{"formula": "BaFe₂P₂", "sg": "I4/mmm, no. 139", "xc": "SCAN", "electronic DOS in a window of about ±0.2 eV centered on the Fermi energy [states/eV per atom]": 0.488}
{"formula": "SiGe", "sg": "R3̄m, no. 166", "xc": "GFN1-xTB (tight binding)", "V/N [A^3/atom]": 23.0}
{"formula": "gamma-TiAl", "sg": "P4/mmm", "case": "-1.5% biaxial strain in the (001) plane", "xc": "PET-MAD-S 1.6 (machine-learned potential)", "frequency of the lowest Γ-point optical mode (negative values denote imaginary frequencies) [cm⁻¹]": 290.1}
{"formula": "c-elemental silicon", "xc": "PET-OMAD-S (machine-learned potential)", "Vickers hardness (empirical model) [GPa]": 7.661, "speed of sound (longitudinal, polycrystalline) [km/s]": 8.176, "shear sound speed (polycrystalline) [km/s]": 4.671, "ΘD (elastic) [K]": 568.8, "experiment": "microindentation hardness = 1150 kgf/mm², longitudinal speed of sound = 8.97 km/s, transverse speed of sound = 5.84 km/s, Debye temperature = 645 K (diamond, 300 K)"}
{"formula": "Ti₂TaNbC₄", "sg": "P4/mmm, no. 123", "xc": "PBEsol", "heat of formation [eV per atom]": -0.84}
{"formula": "antiperovskite Sc₃InN", "xc": "PBEsol", "cell parameter a [angstrom]": 4.416, "volumetric mass density [g cm⁻³]": 5.085, "mean nearest-neighbor separation [angstrom]": 2.391, "experiment": "a = 4.45 Å (powder)"}
{"formula": "B₃P₂Sb", "sg": "I4̄m2, no. 119", "xc": "PBEsol", "V/N [A^3/atom]": 13.5}
{"formula": "TiNbMoAl", "sg": "F4̄3m, no. 216", "xc": "SevenNet-0 (machine-learned potential)", "remark": "without LO-TO splitting", "ω_max(Γ) [cm⁻¹]": 228}